Computed values

PBEsol gives Co2LiNaO4 in Pmm2 a cell volume per atom of 9.4 Å³ per atom. PBEsol predicts that SnZrPb2O6 in P4mm has a cell volume per atom of 14.1 Å³ per atom. PBE predicts that ScInN2 in I-42d has a cell volume per atom of 15.3 Å³ per atom. PBE gives AgTi3 in Pm-3m a cell volume per atom of 17.2 Å³ per atom. Experimentally, AgTi3 (P4/mmm) has a volume of 17.31 Å³/atom (diffraction). MACE-MPA-0 (machine-learned potential) predicts that Pd3IrSi4 in Pm ([001] axis strained uniaxially by -1.5%) has a cell volume per atom of 14.7 Å³ per atom. PBEsol predicts that rock-salt SnSe in Fm-3m (+1.6% biaxial strain in the (001) plane) has a cell volume per atom of 26.9 Å³ per atom. Measurements on unstrained SnSe (Fm-3m) find a volume of 27.27 Å³/atom (diffraction). PBEsol predicts that PdFe3N in Pm-3m (-1.5% isotropic strain within the (001) plane) has a cell volume per atom of 10.8 Å³ per atom. PBEsol gives LuYO3 in P-3m1 a cell volume per atom of 12.7 Å³ per atom. rev-vdW-DF2 predicts that GaInN2 in R-3m has a cell volume per atom of 11.5 Å³ per atom. PET-OMAD-S (machine-learned potential) gives SnAl2BaO6 in P4/mmm (under 8 GPa) a cell volume per atom of 10.2 Å³ per atom. PBEsol predicts that InAlGaP3 in Cm has a cell volume per atom of 21.9 Å³ per atom. PBE predicts that NaCl-type ScS has a cell volume per atom of 17.7 Å³ per atom. Experiment gives it a volume of 17.23 Å³/atom (diffraction). PBE gives CdAg2Ge in Fm-3m a cell volume per atom of 19.4 Å³ per atom. EAM (force field) predicts that PdCoNi2 in P4/mmm has a cell volume per atom of 12.1 Å³ per atom. PBEsol predicts that GaFe2InO6 in P-3m1 (ferromagnetic configuration) has a cell volume per atom of 10.5 Å³ per atom. GFN1-xTB (tight binding) gives SnSiGe2 in I-42d (-2% biaxial strain in the (001) plane) a cell volume per atom of 24.7 Å³ per atom. PBE predicts that LaBiAl2O6 in R32 (-1.5% biaxial strain in the (0001) plane) has a cell volume per atom of 10.9 Å³ per atom. PBE gives La2Al2I in P63/mmc a cell volume per atom of 29.7 Å³ per atom. Experiment gives La2Al2I (P63/mmc) a volume of 29.14 Å³/atom (diffraction). PET-OMat-S (machine-learned potential) gives La4N2O3 in P-6m2 (at 1.5 GPa) a cell volume per atom of 18.1 Å³ per atom. revPBE+U predicts that AlNi2Ti2P in R3m has a cell volume per atom of 14.5 Å³ per atom. r2SCAN+SOC gives Si3As4 in P-43m a cell volume per atom of 21.6 Å³ per atom. PET-OMat-S (machine-learned potential) predicts that NiTmAs in F-43m has a cell volume per atom of 18.3 Å³ per atom. SevenNet-0 (machine-learned potential) gives TiNbSrBaO6 in P4mm (-1.2% isotropic strain within the (001) plane) a cell volume per atom of 13.2 Å³ per atom. PBE gives Zn2SSe in P3m1 a cell volume per atom of 21.9 Å³ per atom. PBE predicts that InMn2NaSe4 in I-42m has a cell volume per atom of 27.7 Å³ per atom. PET-OMAD-S (machine-learned potential) predicts that CuBiS2 in Pnma (+1.5% uniaxial strain along [100]) has a cell volume per atom of 21.3 Å³ per atom. In the lab, unstrained CuBiS2 (Pnma) shows a volume of 21.85 Å³/atom (diffraction). PET-OMat-S (machine-learned potential) gives MoBe2 in Fd-3m (under 9 GPa) a cell volume per atom of 9.9 Å³ per atom. CHGNet 0.3.0 (machine-learned potential) predicts that cubic BAs in F-43m has a cell volume per atom of 14.2 Å³ per atom. In the lab, it shows a volume of 13.63 Å³/atom (diffraction). PET-MAD-S 1.6 (machine-learned potential) predicts that TiZrN2 in Cmmm (-1% isotropic strain within the (010) plane) has a cell volume per atom of 10.8 Å³ per atom. PBEsol predicts that TaInSr2O6 in Fm-3m has a cell volume per atom of 13.5 Å³ per atom. Measurements on TaInSr2O6 (Fm-3m) find a volume of 13.84 Å³/atom (diffraction). PBE gives MoW2N3 in P-6m2 (+1% isotropic strain within the (0001) plane) a cell volume per atom of 10.5 Å³ per atom. PBEsol predicts that Sn2GeSiO8 in Cmmm ([010] axis strained uniaxially by -2%) has a cell volume per atom of 10.2 Å³ per atom.